1. monoclinic ordered YSc₀.₅In₀.₅N₂ in C2/m, no. 12: PET-OMat-S+D3(BJ) (machine-learned potential) arithmetic mean of the Voigt and Reuss shear moduli 106.1 GPa, Young's modulus (Voigt–Reuss–Hill average) 263.0 GPa, ν_VRH 0.239, longitudinal sound speed in the polycrystalline material 7.066 km s⁻¹, polycrystalline transverse sound velocity 4.136 km s⁻¹, Debye temperature from elastic constants 578.1 K
2. rhombohedral Ge₃Pt₂Se₅ in R-3m, no. 166, under an applied pressure of 3 GPa: r2SCAN unit-cell parameter a 3.828 angstrom, unit cell dimension c 45.51 angstrom, crystal density 8.649 g cm⁻³, nearest-neighbor distance averaged over all atoms 2.656 angstrom, minimum first-shell distance around Pt 2.602 angstrom, maximum first-shell bond length around platinum 2.611 angstrom
3. trigonal I₇Nb₃Te in P3m1, no. 156, ε_[11-20] = +1.6%, uniaxial: r2SCAN+D3(BJ) E_strained − E_unstrained 1.872 meV per atom, stress along the uniaxial loading direction (positive for tension) 1.208 GPa
4. Fe2Co3MnNi2 in Cmmm: LDA (remark: not the ground state; doubtful) bulk modulus B0 245 GPa
5. tetragonal O₆Pb₂SnTi in P4mm, no. 99: SevenNet-l3i5 (machine-learned potential) lowest ω_opt(Γ) (< 0 if imaginary) 41.40 1/cm
6. tetragonal InNb₂Rh₂ in I4/mmm, no. 139: HSE12s (remark: doubtful: it relaxed to a cell whose proportions differ from the given one's by over 8%) cell volume per atom 16.7 Å^3/atom
7. monoclinic MnN₂Se₂ in C2/m, no. 12, 120° magnetic spiral: HSE06 theoretical energy band gap 0.00 eV
8. hexagonal Ba₅Mg in P-62m, no. 189: HISS bulk modulus B0 9 GPa
9. wurtzite-stannite Cu₂GeS₄Zn in Pmn2₁, no. 31, ε_[010] = +1.6%, uniaxial: HSEsol theoretical energy band gap 1.73 eV; vs experimental value: unstrained Cu2GeS4Zn (orthorhombic, Pmn21): band gap 2.0 eV
10. rhombohedral AlSnV₆ in R-3, no. 148: PBEsol cell volume per atom 14.1 Å^3/atom
11. trigonal Ag₃Au₃In₅Pd in P3m1, no. 156: r2SCAN crystal density 10.18 g cm⁻³, nearest-neighbor distance averaged over all atoms 2.841 angstrom
12. hexagonal Ba₃BiNa₃Sb₂ in P-62m, no. 189, under +3.6% shear between [11-20] and [0001]: DD-r2SCANH theoretical energy band gap 1.49 eV
13. NaCl-type BaO, under +3% shear between [001] and [110]: LDA (remark: doubtful) harmonic mean of the directional hole effective masses 0.920 m_0
14. hexagonal Cr₂MoN₄V in P-6m2, no. 187, -1.5% (0001) biaxial strain: vdW-DF2 density of states within about 0.2 eV of the Fermi energy 0.556 states/eV per atom, E_strained − E_unstrained 7.988 meV per atom, mean in-plane normal stress in the tension-positive convention -9.177 GPa
15. tetragonal Co₃Cu₃Fe₂ in P-4m2, no. 115: PET-OMat-S (machine-learned potential) (remark: without LO-TO splitting) highest optical phonon frequency at Γ 270 1/cm
16. cubic Ba₃O₅Ti in P-43m, no. 215: HSE06 enthalpy of formation -3.00 eV per atom
17. tetragonal Mn₂Si₂Th in I4/mmm, no. 139, ↑↑↓: HSE06 (remark: doubtful: it includes the strain energy of another functional's geometry) energy difference ΔE with respect to the FM-initialised solution 213.1 meV per Mn atom
18. trigonal CsF₆LiZr in P312, no. 149, -3% (0001) biaxial strain: HSE06 me* 0.65 m_0
19. LaHO2 in P21/m, on the lattice of TbHO2: HISS theoretical lowest direct bandgap 6.464 eV
20. wurtzite ZnS in P63mc, started as wurtzite: HSE06 cell volume per atom 19.9 Å^3/atom; vs experimental value: volume 19.81 Å³/atom (diffraction)
21. tetragonal InMnPSr in P4/nmm, no. 129: r2SCAN+rVV10 (remark: doubtful: it includes the strain energy of another functional's geometry) enthalpy of formation -0.66 eV per atom
22. MoW3S8 in Imm2, -1.5% uniaxial strain along [100]: r2SCAN+D3(BJ) maximum first-shell bond length around tungsten 2.410 angstrom, average Poisson strain 0.279 %
23. trigonal S₄Se₂TiZr₂ in P3m1, no. 156: PET-MAD-S 1.6+D3(BJ) (machine-learned potential) arithmetic mean of the Voigt and Reuss shear moduli 23.43 GPa, Young's modulus (Voigt–Reuss–Hill average) 57.28 GPa, elastic modulus C11 124.1 GPa, elastic modulus C12 20.02 GPa, elastic modulus C13 9.86 GPa, elastic modulus C33 36.18 GPa
24. monoclinic Ca₃HfO₈Sr₃ in C2/m, no. 12, ε_[001] = -1%, uniaxial: PBEsol cell volume per atom 15.6 Å^3/atom
25. TiTcPdAl in F-43m: r2SCAN density of states within about 0.2 eV of the Fermi energy 0.104 states/eV per atom, arithmetic mean of the Voigt and Reuss shear moduli 107.7 GPa, Young's modulus (Voigt–Reuss–Hill average) 273.8 GPa, elastic modulus C11 351.9 GPa, elastic modulus C12 123.6 GPa, elastic modulus C44 103.5 GPa
26. tetragonal At₂Hg in I-42d, no. 122: HISS cell volume per atom 45.6 Å^3/atom
27. triclinic C₉H₄Cl₃IO in P-1, no. 2, under an applied pressure of 1.5 GPa: HSE06+D3(BJ) theoretical energy band gap 4.24 eV
28. rhombohedral AsBInP in R3m, no. 160, at the lattice parameters of GaBPAs: r2SCAN density of states within about 0.2 eV of the Fermi energy 0.167 states/eV per atom, ⟨vF⟩ 4.094 10⁵ m/s
29. tetragonal MnPd₈ in I4/mmm, no. 139, -1.5% (110) biaxial strain: HLE17 net magnetic moment μ 0.69 μB/atom
30. hexagonal MoS₂Se₂Ta in P-6m2, no. 187, at the lattice parameters of MoVS₂Se₂: rev-vdW-DF2 nearest-neighbor distance averaged over all atoms 2.489 angstrom, average of the 6 shortest interatomic distances from the Ta site 2.456 angstrom
31. gamma-MnS in P63mc, spins parallel: HSE12s highest spin magnetic moment among all atomic sites 4.577 μB; vs experimental value: MnS (wurtzite, P63mc): ordered moment 5 μB (for Mn)
32. orthorhombic CdCu₂HfSe₄ in Ama2, no. 40: PBEsol E − E(I-42m ordering) 64.35 meV per atom